DFT results

rev-vdW-DF2 predicts that Sc4ZrAg (space group No. 123) has an electronic density of states near the Fermi level (within about 0.2 eV) of 1.542 states/eV per atom.
AM05 gives Rb3RhO4 (space group No. 139) an electronic density of states near the Fermi level (within about 0.2 eV) of 0.634 states/eV per atom, a spin polarisation in the vicinity of the Fermi level of 98.86 % and a maximum spin magnetic moment on a single atom of 0.901 μB.
r²SCAN gives C2CuN2Se2 (space group No. 12) (P = 0.5 GPa) an electronic density of states near the Fermi level (within about 0.2 eV) of 0.240 states/eV per atom, a spin polarisation in the vicinity of the Fermi level of -12.45 % and a maximum spin magnetic moment on a single atom of 0.221 μB.
GGA-PBEsol gives VMo2 (space group No. 11) an electronic density of states near the Fermi level (within about 0.2 eV) of 0.609 states/eV per atom.
r²SCAN predicts that HfFeCd4 (space group No. 216) (remark: not the ground state) has an electronic density of states near the Fermi level (within about 0.2 eV) of 0.538 states/eV per atom, a spin polarisation in the vicinity of the Fermi level of 4.52 % and a maximum spin magnetic moment on a single atom of 3.093 μB.
r²SCAN predicts that Ni2PdSn4 (space group R-3m) has an electronic density of states near the Fermi level (within about 0.2 eV) of 0.331 states/eV per atom.
HSE predicts that TiRhCoCd (space group No. 216) has an electronic density of states near the Fermi level (within about 0.2 eV) of 0.121 states/eV per atom, an arithmetic mean of the Voigt and Reuss shear moduli of 81.50 GPa, an isotropic Young's modulus in the Voigt–Reuss–Hill (VRH) scheme of 213.3 GPa, a C11 of 279.6 GPa, a C12 of 138.6 GPa and a C44 of 89.78 GPa.
OFR2 predicts that NbTa2Fe3 (space group No. 123) has an electronic density of states near the Fermi level (within about 0.2 eV) of 0.751 states/eV per atom, a spin polarisation in the vicinity of the Fermi level of 64.38 % and a maximum spin magnetic moment on a single atom of 1.291 μB.
GW (G0W0 from PBE) gives V2RhPd (space group No. 123) an electronic density of states near the Fermi level (within about 0.2 eV) of 0.826 states/eV per atom and a mean Fermi speed of 4.142 10⁵ m/s.
r²SCAN predicts that Ni4Au2Ag3 (space group No. 12) has an electronic density of states near the Fermi level (within about 0.2 eV) of 0.887 states/eV per atom, a spin polarisation in the vicinity of the Fermi level of -62.80 % and a maximum spin magnetic moment on a single atom of 0.620 μB.
GGA-PBEsol gives NbCo2Al (space group No. 225) (lattice fixed to that of NbIr2Al) an electronic density of states near the Fermi level (within about 0.2 eV) of 0.299 states/eV per atom, a mean Fermi speed of 3.448 10⁵ m/s, a spin polarisation in the vicinity of the Fermi level of 93.59 % and a maximum spin magnetic moment on a single atom of 1.088 μB. As measured, unstrained NbCo2Al (Fm-3m) has an ordered moment of 0.67 μB (for Co).
GGA-PBEsol gives V2MnSn5Si (space group No. 5) (biaxially strained by +1.2% in the (001) plane) (remark: doubtful) an electronic density of states near the Fermi level (within about 0.2 eV) of 0.582 states/eV per atom, a spin polarisation in the vicinity of the Fermi level of -31.94 %, a maximum spin magnetic moment on a single atom of 2.603 μB, a strain energy of 2.207 meV/atom and a mean in-plane normal stress in the tension-positive convention of 1.554 GPa.